DFT results

Calculations on WMoS2Se2 in P-6m2 (+3.6% biaxial strain in the (0001) plane) with PBE+D3(BJ) yield an E(ε) − E(0) of 35.96 meV atom⁻¹ and a direction-averaged in-plane stress σip (positive for tension) of 8.043 GPa.

Calculations on NaFeAsO4 in Pnma with r2SCAN (remark: not the ground state; doubtful: it includes the strain energy of another functional's geometry) yield an E_f of -1.6 eV atom⁻¹.

With PBEsol, we obtain for a sheet of As (+2% uniaxial strain in its plane, at right angles to a shortest lattice vector) a length of lattice vector a of 3.699 angstrom, a lattice constant b of 4.452 angstrom, a nearest-neighbor distance averaged over all atoms of 2.457 angstrom, a vertical distance between the top and bottom atoms of 2.396 angstrom, a shortest As–neighbor distance in the first coordination shell of 2.457 angstrom and a longest As–X distance (X = first-shell neighbor) of 2.501 angstrom.

Calculations on SrZnSn2O6 in R3 (on the lattice of ZnCdSn2O6) with PBEsol yield an average electron effective mass of 0.25 mₑ.

Calculations on CdZnTeSe in R3m (+2.4% shear strain between [1-100] and [0001]) with PBEsol yield a nearest-neighbor distance averaged over all atoms of 2.536 angstrom, a shortest Te–neighbor distance in the first coordination shell of 2.628 angstrom and a longest Te–X distance (X = first-shell neighbor) of 2.804 angstrom.

Calculations on CuNi3Sn2Bi in Cm (+2% uniaxial strain along [001], other dimensions held) with PET-OMat-S (machine-learned potential) yield an E(ε) − E(0) of 2.841 meV atom⁻¹ and a stress along the uniaxial loading direction (positive for tension) of 2.490 GPa.

Measurements on unstrained CdTe (F-43m) find a band gap of 1.45 eV (bulk). With PBEsol, we obtain for cadmium telluride (+1% uniaxial strain along [111], other dimensions held) a theoretical electronic band gap of 0.6 eV.

With PBEsol, we obtain for Sb2WS6 in Aea2 an E_f of -0.2 eV atom⁻¹.

Calculations on HfV2WN2 in P4mm with PBEsol yield a density ρ of 11.85 g/cm³, a nearest-neighbor distance averaged over all atoms of 2.089 angstrom, a length of lattice vector a of 3.073 angstrom, a c lattice constant of 7.303 angstrom and a d_avg (V site to first-shell neighbours) of 2.041 angstrom.

Calculations on MnFe2Ni9 in Cmmm (+3% biaxial strain in the (100) plane, other dimensions held) with PBEsol yield a nearest-neighbor distance averaged over all atoms of 2.465 angstrom, a shortest Ni–neighbor distance in the first coordination shell of 2.449 angstrom and a longest Ni–X distance (X = first-shell neighbor) of 2.593 angstrom.

In the lab, unstrained SiO2 (P3221) shows a highest zone-centre phonon of 1157 cm⁻¹ (1.5 K, infrared reflectivity fit). With PBEsol, we obtain for α-quartz SiO2 in P3221 (-1% uniaxial strain along [0001]) (remark: without LO-TO splitting) a highest Γ-point phonon frequency of 1138 1/cm.

Calculations on Ba2TiPbO6 in P4/mmm with SevenNet-0 (machine-learned potential) yield a c44 of 73.46 GPa.

With PBE+D3(BJ), we obtain for ordered ZrSe1.5S0.5 in Cm (-0.5% biaxial strain in the (100) plane) (remark: doubtful: the gap is so narrow that the bands may be crossed or inverted) a theoretical minimum direct energy gap of 0.200 eV.

Calculations on ordered Hf0.5Ti0.5Si in P21/m (+2% biaxial strain in the (100) plane) with MACE-MPA-0 (machine-learned potential) yield a mean atomic volume of 16 A^3/atom.

When unstrained SnO2 (P42/mnm) is measured, the electron mass is 0.3 m_e (density-of-states). Calculations on anatase-type SnO2 in I41/amd (-4.5% biaxial strain in the (100) plane, other dimensions held) with r2SCAN yield an average electron effective mass of 0.28 mₑ.

With PBE+D3(BJ), we obtain for WMoS3Te in P3m1 a mean atomic volume of 19 A^3/atom.

Calculations on NbTaCSi in R3m (on the lattice of ZrTaCSi) with PBE yield a theoretical electronic band gap of 0.0 eV.

Calculations on ZrSi in Fm-3m (on the lattice of ZrAs) with PBE yield a c44 of 23.18 GPa.

With PBEsol, we obtain for BaCaW2O8 in I-4 (-1.5% biaxial strain in the (001) plane) a length of lattice vector a of 5.364 angstrom, a c lattice constant of 12.09 angstrom, a density ρ of 6.425 g/cm³, a nearest-neighbor distance averaged over all atoms of 1.917 angstrom, a shortest W–neighbor distance in the first coordination shell of 1.782 angstrom and a longest W–X distance (X = first-shell neighbor) of 1.786 angstrom.

With HSE06@PBE, we obtain for BaCdF2Cl2 in R-3m a theoretical minimum direct energy gap of 5.083 eV.

Calculations on fcc cobalt monohydride with PBE yield a mean atomic volume of 6 A^3/atom.

Calculations on ordered W0.25Mo0.75O3 in Pm (+1% uniaxial strain along [100]) with rVV10 yield a mean atomic volume of 13 A^3/atom.

With MACE-MPA-0 (machine-learned potential), we obtain for a 2D sheet of zirconium diselenide a frequency of the lowest Γ-point optical mode (negative values denote imaginary frequencies) of 122.0 1/cm.

With PBE, we obtain for LaMn4Zn8 in I4/mmm (on the lattice of LaMn4Al8) a net magnetic moment μ of 0.8 μB per atom.

Calculations on ZnCuRh4O8 in F-43m with MACE-MPA-0 (machine-learned potential) (remark: without LO-TO splitting) yield a highest Γ-point phonon frequency of 523 1/cm.

Calculations on NiTi2S2Se2 in Cm with PET-OMat-S (machine-learned potential) yield an E_f of -1.0 eV atom⁻¹.

When unstrained MgSiN2 (wurtzite-derived orthorhombic, Pna21) is measured, the highest zone-centre phonon is 1026 cm⁻¹ (powder, Raman). With SevenNet-0 (machine-learned potential), we obtain for magnesium silicon nitride in R3m (-1.5% biaxial strain in the (0001) plane) (remark: without LO-TO splitting) a highest Γ-point phonon frequency of 1084 1/cm.

Calculations on InAlO3 in R3c with r2SCAN+D4 yield a theoretical electronic band gap of 2.9 eV.

Calculations on Sn2CTe6 in C222 (at 3 GPa) with PBE (remark: doubtful: the k-mesh, or the interpolation on it, may be too coarse) yield a length of lattice vector a of 6.297 angstrom, a lattice constant b of 14.37 angstrom, a c lattice constant of 7.758 angstrom and a longest Te–X distance (X = first-shell neighbor) of 2.809 angstrom.

Calculations on Pb2HfZrO6 in P4/mmm with SevenNet-0 (machine-learned potential) (remark: without LO-TO splitting) yield a highest Γ-point phonon frequency of 737 1/cm.

With PBE, we obtain for Pt2TaSi in Pmc21 (-0.75% uniaxial strain along [001]) an electronic DOS in a window of about ±0.2 eV centered on the Fermi energy of 0.482 states/eV per atom, an E(ε) − E(0) of 0.239 meV atom⁻¹ and a stress along the uniaxial loading direction (positive for tension) of -0.928 GPa.

With PET-OMat-S (machine-learned potential), we obtain for Sr2HgP2 in Ibam a frequency of the lowest Γ-point optical mode (negative values denote imaginary frequencies) of 40.25 1/cm.